Calculated properties

Calculations on CsLa2Ag3Te5 [#63] with r2SCAN+rVV10 yield a bulk elastic modulus of 35 GPa.

Calculations on KTaS2 [#194] with r2SCAN yield a bulk elastic modulus of 83 GPa.

With r2SCAN, we obtain for NaScSi [#129] a bulk elastic modulus of 34 GPa.

Calculations on SrYbHf2O6 [#31] with r2SCAN yield a bulk elastic modulus of 171 GPa.

Calculations on ZrW2O8 [P-3m1] with r2SCAN yield a bulk elastic modulus of 32 GPa. Measurements on ZrW2O8 (alpha, cubic, P213) find a bulk modulus of 75.5 GPa (single crystal, 300 K, pulse-echo ultrasound).

With r2SCAN, we obtain for MnFeIrSi [#129] a bulk elastic modulus of 232 GPa.

Calculations on ScPtAs [#216] with r2SCAN yield a bulk elastic modulus of 130 GPa.

With r2SCAN+rVV10, we obtain for GeB4Se4 [#82] a bulk elastic modulus of 97 GPa.

With r2SCAN+U, we obtain for WBO4 [#88] a bulk elastic modulus of 358 GPa.

Calculations on CoNi2Cu [#123] with r2SCAN yield a bulk elastic modulus of 199 GPa.

With r2SCAN, we obtain for Sc3Te2Se [R-3m] a bulk elastic modulus of 75 GPa.

With r2SCAN, we obtain for IrAlGe [P4mm] a bulk elastic modulus of 155 GPa.

With r2SCAN, we obtain for Y2AlTeSeBr3Cl2 [#5] a bulk elastic modulus of 10 GPa.

Calculations on TlSrMg3V3O12 [#15] with r2SCAN yield a bulk elastic modulus of 103 GPa.

Calculations on Y6MgNi2 [#71] with r2SCAN yield a bulk elastic modulus of 53 GPa.

With r2SCAN, we obtain for CaSc4B4ON2 [P-3m1] a bulk elastic modulus of 177 GPa.